Simulation summary

Formula; Symmetry; System; Theory; Remark; Result; measured
AtCN; R3m; -; TASK; -; hole effective mass (harmonic mean over directions) 1.387 m0; -
AgGaHg2Te4; I-42m; -; r2SCAN; doubtful: the gap is so narrow that the bands may be inverted; hole effective mass (harmonic mean over directions) 0.071 m0; -
AsMg2P3Pb2; C2; -; LDA; doubtful: the gap is so narrow that the bands may be inverted; hole effective mass (harmonic mean over directions) 0.107 m0; -
HgS2TeZn2; I-4m2; under an applied pressure of 6 GPa; optB86b-vdW; -; hole effective mass (harmonic mean over directions) 0.165 m0; -
CsGeS5Ta; P-1; -; PBEsol; -; hole effective mass (harmonic mean over directions) 0.783 m0; -
AgNbO4Zn; C2; C2-ordered; r2SCAN; doubtful; hole effective mass (harmonic mean over directions) 4.752 m0; -
CaSn2Te3; P-3m1; (0001) biaxial strain, ε∥ = +2%, ε⊥ = 0; BEEF-vdW; -; "hole effective mass (harmonic mean over directions) 0.180 m0; strain energy 6.569 meV atom⁻¹; average in-plane stress (tensile positive) 1.490 GPa"; -
Rb2TaNbO6; Imm2; +1.12% shear strain between [010] and [100]; TASK; doubtful; hole effective mass (harmonic mean over directions) 1.701 m0; -
chalcopyrite silver aluminum diselenide; I-42d; -; LDA; -; hole effective mass (harmonic mean over directions) 0.309 m0; -
pyrochlore scandium pyrosilicate; -; shear strain of +6.75% between the [001] and [110] directions; r2SCAN; doubtful; hole effective mass (harmonic mean over directions) 1.412 m0; -
C5H8Se3; C2/c; -; TASK; -; hole effective mass (harmonic mean over directions) 2.929 m0; -
tetragonal CHN; -; under an applied pressure of 4 GPa; r2SCAN+rVV10; doubtful; hole effective mass (harmonic mean over directions) 1.835 m0; -
In6O12W; R-3; under biaxial strain of +2.4% in the (10-10) plane; r2SCAN; doubtful; hole effective mass (harmonic mean over directions) 4.690 m0; -
Mg5Se4Te; Immm; -; PBEsol; -; hole effective mass (harmonic mean over directions) 0.420 m0; -
BeHgSe4Zn2; R3m; +2% uniaxial deformation along [0001]; r2SCAN; -; "hole effective mass (harmonic mean over directions) 0.300 m0; strain energy 3.043 meV atom⁻¹; uniaxial stress σ (positive in tension) 2.148 GPa"; -
WSe2; P-6m2; -; r2SCAN+D3(BJ); -; hole effective mass (harmonic mean over directions) 0.899 m0; WSe2 (monolayer, P63/mmc): hole mass = 0.45 m_e (monolayer, temperature dependence of Shubnikov-de Haas oscillation amplitude)